alpha-BiB3O6 (space group C2)
functional: BLYP
remark: it relaxed far from the starting structure
elastic constant C33: 115 GPa
elastic constant C44: 6.7 GPa
elastic constant C66: 62.9 GPa

wolframite-type MnMoO4
functional: revPBE+D3
remark: D3 may have made this false
static dielectric constant: 26.3
measured: MnMoO4 (C2/m): static permittivity = 9.32 (polycrystal, 97% dense, microwave dielectric measurement)

ZrGeTe4 (space group Cmc21, orthorhombic)
functional: r²SCAN
lattice constant a: 4.029 Å
lattice constant b: 16.794 Å
lattice constant c: 11.154 Å
measured: a = 3.986, b = 15.95, c = 11.021 Å (orthorhombic layered, single crystal XRD, on the paper's own axes)

B2 RuAl (space group Pm-3m, cubic)
functional: HSEsol
lattice constant a: 2.955 Å
measured: a = 2.992 Å (quoted from Fleischer et al.)

scheelite-type CaMoO4
functional: HSE06+D3
calculated band gap: 5.04 eV
measured: band gap = 4.76 eV (single crystal, optical absorption edge)

Ba4Ru3O10 (space group Cmce, orthorhombic)
functional: optB86b-vdW
remark: in its own antiferromagnetic order
net magnetic moment: 0.00 μB per atom

bixbyite Sc2O3
functional: r²SCAN
cohesive energy: 7.16 eV per atom
measured: cohesive energy = 7.07 eV per atom (heats of formation)

Heusler Ru2MnSi
functional: vdW-DF-cx
lattice constant a: 5.861 Å
measured: a = 5.887 Å (powder)